Calculated properties

According to PET-OMat-S (machine-learned potential), Co1 Ni1 Pt1 Si3 (R3m) has a volume of 13.9 Å³ per atom.
According to SevenNet-l3i5 (machine-learned potential), potassium peroxide (KO) (P6_3/mmc) has a volume of 18.2 Å³ per atom. As measured, KO (Cmce) has a volume of 19.10 Å³/atom (diffraction).
According to PET-OMAD-S (machine-learned potential), GaAl2PAs2 (P3m1) (at 1 GPa) has a volume of 21.7 Å³ per atom.
At the vdW-DF3-opt1 level, Ta2Pd (Fmmm) shows a volume of 16.5 Å³ per atom.
According to MS2, Ac1 Ag1 O1 Se1 (P4/nmm) has a volume of 20.7 Å³ per atom.
At the WC level, ZnTe (P6422) shows a volume of 24.9 Å³ per atom. As measured, ZnTe (F-43m) has a volume of 28.22 Å³/atom (diffraction).
According to r2SCAN meta-GGA, ScGa2 (P6/mmm) has a volume of 17.6 Å³ per atom. When ScGa2 (Imma) is measured, the volume is 18.06 Å³/atom (diffraction).
According to DFT (PBEsol), Al4 B1 Sb5 (R3m) has a volume of 26.9 Å³ per atom.
According to r2SCAN meta-GGA, ruthenium aluminide (RuAl) (P4/mmm) has a volume of 13.3 Å³ per atom. Experimentally, RuAl (Pm-3m) has a volume of 13.39 Å³/atom (diffraction).
At the r2SCAN meta-GGA level, Br6 Hf1 Rb2 (I4/m) shows a volume of 34.6 Å³ per atom.
According to HISS+SOC, Ba2SrNBi (P4/mmm) has a volume of 32.0 Å³ per atom.
According to BEEF-vdW, barium disilicide (BaSi2) (P6/mmm) has a volume of 25.1 Å³ per atom. In experiments on it, the volume is 26.87 Å³/atom (diffraction).